DFT results

PBEsol+DMFT gives TiSeTe in P2$_1$/m (with the lattice vectors of HfSeTe) a largest paramagnetic-state d-shell local moment at long times of 0.114 μ_B, a maximum equal-time d-shell moment of 1.473 μ_B and a quasiparticle mass enhancement of 1.136.
r²SCAN+D3(BJ) gives AgSb2Cl12 in P-1 a volume of 25.9 Å³/atom.
PET-OMat-S (machine-learned potential) gives Pd$_3$Ni$_3$Ag$_2$AuSn$_6$ in R3 a volume of 18.6 Å³/atom.
r2SCAN gives the zirconium tantalum germanide Zr$_5$TaGe$_4$ in P4/m ((001) plane strained biaxially by -2%) a lattice parameter a of 6.942 Å, a unit cell dimension c of 3.836 Å, a mass density of 8.333 g/cm^3, a nearest-neighbor distance averaged over all atoms of 2.649 Å, a shortest Zr nearest-neighbour distance of 2.727 Å and a distance from zirconium to the furthest atom in its first coordination sphere of 2.892 Å.
r²SCAN+rVV10 gives Ge$_3$Bi$_2$Se$_3$Te$_3$ in R3m a ΔE$_f$ of -0.20 eV per atom.
HSE06 predicts that the potassium tungsten oxide K$_4$WO$_5$ in I4 (+2% (110) biaxial strain, out-of-plane dimension fixed) has a calculated band gap E$_g$ of 4.54 eV.
LDA gives silver(I) metaphosphate in R$\bar{3}$ a B$_0$ of 174 GPa.
r2SCAN predicts that intermetallic La$_3$Rh$_2$InGa$_2$ in Amm2 has a ΔE$_f$ of -0.72 eV per atom.
HISS gives Au2AlFeO4 in R-3m (remark: doubtful) a calculated band gap E$_g$ of 1.45 eV.
r²SCAN+rVV10 gives NbCoSe2 in P-4m2 (+2.4% biaxial strain in the (001) plane) a volume of 21.8 Å³/atom.
HSE06 predicts that titanium(IV) carbide in P$\bar{6}$m2 (with the lattice vectors of WC) has a calculated band gap E$_g$ of 0.00 eV.
PBEsol predicts that the cadmium manganese telluride CdMnTe$_2$ in R3m (remark: not the ground state) has a magnetic moment per atom of 1.25 μ_B/atom.
MEAM (force field) predicts that TiNi3 in R-3m has a G$_{VRH}$ of 75.62 GPa, an E$_{VRH}$ of 194.9 GPa, a structural energy difference relative to the I4/mmm form of -27.64 meV atom⁻¹, a VRH Poisson's ratio of 0.289, a longitudinal sound speed in the polycrystalline material of 5.745 km s⁻¹ and a v$_t$ (polycrystal) of 3.129 km s⁻¹.
PET-OMat-S (machine-learned potential) gives the titanium niobium silicide Ti$_3$NbSi$_2$ in Cmcm a G$_{VRH}$ of 92.63 GPa, an E$_{VRH}$ of 230.9 GPa, a Γ-point frequency of the computational cell's topmost phonon branch of 428.9 cm⁻¹, an energy relative to the Fmm2 ordering of 0.223 meV atom⁻¹, a VRH Poisson's ratio of 0.246 and a longitudinal sound speed in the polycrystalline material of 7.335 km s⁻¹.
r²SCAN+D3(BJ)-ATM gives Sc2CuAl3 in P3m1 an electronic density of states near the Fermi level (within about 0.2 eV) of 0.541 states/eV per atom.
BLYP predicts that the scandium titanium bismuth antimonide Sc$_2$Ti$_2$BiSb in I4mm has an electronic density of states near the Fermi level (within about 0.2 eV) of 1.252 states/eV per atom.
When VO2 (P42/mnm) is measured, a = 4.53, c = 2.869 Å (rutile, tetragonal high-temperature phase) and the density is 4.65 g/cm³ (tetragonal, theoretical density). r2SCAN predicts that rutile vanadium(IV) oxide has a lattice parameter a of 4.545 Å, a unit cell dimension c of 2.836 Å, a mass density of 4.702 g/cm^3, a nearest-neighbor distance averaged over all atoms of 1.913 Å, a shortest O nearest-neighbour distance of 1.913 Å and a distance from oxygen to the furthest atom in its first coordination sphere of 1.929 Å.
r2SCAN gives gallium antimonate in C2/m ([010]–[001] shear strain: +2.25%) an electron effective mass of 0.25 m₀.
r²SCAN+SOC gives Ca4S3 in R-3m an electronic density of states near the Fermi level (within about 0.2 eV) of 0.171 states/eV per atom.
N12 predicts that Hf$_4$CN in I$\bar{4}$m2 has a calculated band gap E$_g$ of 0.00 eV.
HSE06 gives scheelite-type barium tungsten oxide in I4$_1$/a ((100) plane strained biaxially by -2%) a volume of 16.6 Å³/atom.
r2SCAN gives ZrRuFePb in F-43m a volume of 16.5 Å³/atom.
MS-B86bl gives ZnGeS3 in R-3, no. 148 a hole conductivity effective mass (directional harmonic mean) of 0.475 m₀.
Measurements on unstrained Si3N4 (P63/m) find a volume of 10.39 Å³/atom (200 K, diffraction). GFN1-xTB (tight binding) gives spinel trisilicon tetranitride (uniaxial [110] strain of +1.6%) a volume of 9.1 Å³/atom.